Computed values

Task: estimate the HSE06 result for Li₃Ni₂SbO₆ [C2/m].
Answer: sizes of the largest moments within atomic spheres (Ni) 1.70 μB
In experiments on it, the ordered moment is 1.62 μB (for Ni, low-temperature neutron powder diffraction).